Calculated properties

Pt4AuCu5 [P4/mmm] / OFR2 (remark: doubtful: it includes the strain energy of another functional's geometry) / formation energy from the elements -0.1 eV/atom
CsCdTlP2 [C2/m] / HSE06 hybrid DFT / calculated energy band gap 0.7 eV
Ti2S [P63/mmc] / DFT-LDA / V/N 15 Å³ per atom; vs measured: Ti2S (Pnnm): volume = 14.72 Å³/atom (diffraction)
Mn2Cu3Ge [P63/mmc] / WC (remark: not the ground state) / calculated energy band gap 0.0 eV
Y2V2O7 [Fd-3m], ε_biax = +2.25% in the (111) plane / SevenNet-0 (machine-learned potential) / V/N 12 Å³ per atom
vacancy-ordered double perovskite Cs2ZrI6 / HSE06 hybrid DFT / calculated energy band gap 2.6 eV
Sc4Au3Cu [P4/mmm], -0.75% biaxial strain in the (001) plane / r2SCAN meta-GGA / DOS near EF (about ±0.2 eV) 0.629 states/eV per atom / ⟨σ∥⟩ (tension positive) -1.268 GPa
CoPt5Zn4 [P4/mmm] / r2SCAN+rVV10 / net spin moment 0.3 Bohr magnetons per atom